Formula, Symmetry, System, Functional, Remark, Result, observed
MgY2SiSe6, "R-3, #148", -, vdW-DF-cx, -, directional harmonic mean hole mass ⟨1/mh*⟩⁻¹ 0.240 m_e, -
KYCoCl6, P312, -, PET-OMat-S (machine-learned potential), without LO-TO splitting, highest Γ-point phonon frequency 260 cm^-1, -
Pb4ZnS5, I4, -, DFT (PBEsol), -, ΔEf -0.52 eV atom⁻¹, -
YB6 (yttrium hexaboride), "Pm-3m, #221", -, mBEEF, -, computed band-gap energy 0.00 eV, -
Sr2TiPtO6, "I4/m, #87", -, DFT (PBEsol), -, frequency of the lowest Γ-point optical mode (negative values denote imaginary frequencies) -41.03 cm^-1, -
C2H4FNS, P-1, at 3 GPa, DFT-LDA, doubtful: this method may have relaxed the cell to another structure than the given one, average volume per atom 8.5 Å^3/atom, -
Hf3Zr2MnGaSb2, Amm2, spins alternating (100) planes, r2SCAN meta-GGA, -, net spin moment 0.00 μ_B/atom, -
RhCo3, Imm2, -, DFT (PBEsol), without LO-TO splitting, highest Γ-point phonon frequency 306 cm^-1, -
WZ indium phosphide, -, -2.4% biaxial strain in the (10-10) plane, r2SCAN meta-GGA, -, E_strained − E_unstrained 12.47 meV per atom; average of the two in-plane principal stresses (tension taken as positive) -3.285 GPa, -
Ag3Cu3Pt, Cmcm, -0.5% biaxial strain in the (100) plane, EAM (force field), -, E_strained − E_unstrained 0.242 meV per atom; average of the two in-plane principal stresses (tension taken as positive) -0.555 GPa, -
TiSe2 (titanium diselenide), "Pa-3, #205", -, TM, -, computed band-gap energy 0.00 eV, "TiSe2 (1T, normal state (1x1x1), P-3m1): band gap 0.07 eV (300 K, earlier equilibrium experiments)"
AgAuNiIn, P3m1, -, HISS+SOC, -, average DOS within approximately ±0.2 eV of the Fermi level 0.323 states/eV per atom; average vF 8.042 10⁵ m/s, -
Ti2PtPdGa2, "P-6m2, #187", -, DFT-LDA, -, average DOS within approximately ±0.2 eV of the Fermi level 0.646 states/eV per atom, -
C10H18Br2N4S2Sn, P-1, -, vdW-DF2, doubtful: the cell's symmetry or starting geometry may have kept it from a lower structure, directional harmonic mean hole mass ⟨1/mh*⟩⁻¹ 3.940 m_e, -
PbSnO3 (lead metastannate), "C2/m, #12", at 6 GPa, OFR2, doubtful: it includes the strain energy of another functional's geometry, enthalpy relative to the Fd-3m phase -87.97 meV per atom, -
KFe4F13, "I-4, #82", -, r2SCAN meta-GGA, -, highest spin moment of any atom 4.240 μB, -
Sr4MgSe5, "I4/mmm, #139", -, DFT (PBEsol), -, computed band-gap energy 1.88 eV, -
Ge5Si4C, "Imm2, #44", "+1% biaxial strain in the (001) plane, other dimensions held", WC, -, average DOS within approximately ±0.2 eV of the Fermi level 0.095 states/eV per atom, -
Pb5S2Se2Te, C2/m, -, HSE06 hybrid DFT, -, computed lowest direct bandgap 0.900 eV, -
AlAsSiS, "P3m1, #156", +0.5% biaxial strain in the (0001) plane, HSE06+D3, -, onset energy of strong light absorption (abs. coeff. 10/μm) 3.310 eV; reflectance R at λ = 589 nm 22.73 %; RI at 589 nm 2.822; k (589 nm) 0.000; RI at 193 nm 2.314; k (193 nm) 1.947, -
SnSiAs2, "I-42d, #122", -, WC, -, computed band-gap energy 0.00 eV, -
Zr3Fe2Rh, "P4/mmm, #123", -, DFT-LDA, -, average volume per atom 15.5 Å^3/atom, -
Mn2CoS2O4, Cm, -0.8% uniaxial strain along [010], rev-vdW-DF2, -, average DOS within approximately ±0.2 eV of the Fermi level 0.380 states/eV per atom; electron spin polarization in an energy window around EF 70.12 %; highest spin moment of any atom 2.752 μB, -
Nb5Ag2, I4/mmm, +1.2% biaxial strain in the (110) plane, r2SCAN meta-GGA, -, strain perpendicular to the (110) plane -1.277 %, -
Fe4Co2PtNi3, "Amm2, #38", at 6 GPa, DFT (PBEsol), -, net spin moment 1.53 μ_B/atom, -
TaGeNi12Ga2, "I4/mmm, #139", -, DFT (PBEsol), -, average DOS within approximately ±0.4 eV of the Fermi level 0.775 states/eV per atom, -
Ti4SnSiC2, "P-6m2, #187", +1% uniaxial strain along [11-20], r2SCAN meta-GGA, -, lattice parameter along the a axis 3.114 angstrom; length of lattice vector c 13.21 angstrom; ρ 5.392 g/cm^3; average nearest-neighbor distance ⟨dNN⟩ 2.294 angstrom; shortest Sn–neighbor distance in the first coordination shell 2.948 angstrom; longest Sn–X distance (X = first-shell neighbor) 3.142 angstrom, -
KTP-type RbTiPO5, -, -, DFT (PBEsol), -, static εr 19.9, "static permittivity 13 (orthorhombic, single crystal, effective value)"
Zr2Mo2CN3, "Imm2, #44", -, DFT (PBEsol), -, ΔEf -0.84 eV atom⁻¹, -
MoW6Al, "P4/mmm, #123", -, r2SCAN meta-GGA, -, average volume per atom 15.8 Å^3/atom, -
Pb6S2SeTe3, "C2/m, #12", "+1.5% biaxial strain in the (001) plane, other dimensions held", DFT (PBEsol), -, computed band-gap energy 0.50 eV, -
CaGe2O5, "P-1, #2", +3% biaxial strain in the (010) plane, rigid-ion Morse (force field), doubtful, E_strained − E_unstrained 18.35 meV per atom; average of the two in-plane principal stresses (tension taken as positive) 7.922 GPa, -